At the PET-OMat-S (machine-learned potential) level, BAl3As4 (space group #215) shows an atomic volume of 21.0 A^3/atom.

At the DFT-PBE level, WC-type TaC (space group P-6m2) shows an atomic volume of 11.6 A^3/atom. In experiments on TaC (Fm-3m), the volume is 11.04 Å³/atom (diffraction).

According to DFT-PBE, cubic perovskite LaAlO3 (-1.5% [110] uniaxial strain) has an atomic volume of 11.1 A^3/atom. Experimentally, unstrained LaAlO3 (Pm-3m) has a volume of 11.08 Å³/atom (diffraction).

According to vdW-DF-cx, AuSe2NbO7 (space group Cmcm) has an atomic volume of 13.8 A^3/atom.

At the DFT (LDA) level, Pt3Se4Te2 (space group #156) shows an atomic volume of 20.6 A^3/atom.

According to Stillinger-Weber (force field), Hg6S2SeTe3 (space group #8) has an atomic volume of 29.6 A^3/atom.

According to PBEsol+D3, GaBNP (space group #187) (+2.4% [11-20] uniaxial strain) has an atomic volume of 14.9 A^3/atom.

According to DFT-PBE, ScTaO4 (space group #88) has an atomic volume of 11.2 A^3/atom.

According to DFT-PBEsol, Y2ScGaN4 (space group #160) has an atomic volume of 12.3 A^3/atom.

At the rev-vdW-DF2 level, NiO (space group #129) shows an atomic volume of 10.4 A^3/atom. Experimentally, NiO (Fm-3m) has a volume of 9.11 Å³/atom (diffraction).

According to DFT-r2SCAN, Au3Sb (space group #25) (remark: doubtful: it relaxed to a cell whose proportions differ from the given one's by over 8%) has an atomic volume of 20.1 A^3/atom.

According to DFT-PBEsol, B5P3AsSb (space group #160) (remark: doubtful: it relaxed to a cell whose proportions differ from the given one's by over 8%) has an atomic volume of 13.2 A^3/atom.

According to PET-MAD-S 1.6 (machine-learned potential), Sn2GeSe3 (space group #164) has an atomic volume of 25.7 A^3/atom.

According to CHGNet 0.3.0 (machine-learned potential), FeB (space group #62) (-3% [100] uniaxial strain) has an atomic volume of 7.9 A^3/atom. Measurements on unstrained FeB (Pnma) find a volume of 8.23 Å³/atom (300 K, diffraction).

At the r2SCAN+D3(BJ) level, GaAlP2 (space group P-4m2) (-0.8% uniaxial strain along [100]) shows an atomic volume of 20.2 A^3/atom.

At the DFT-PBEsol level, HfTa2C3 (space group Cmmm) shows an atomic volume of 11.3 A^3/atom.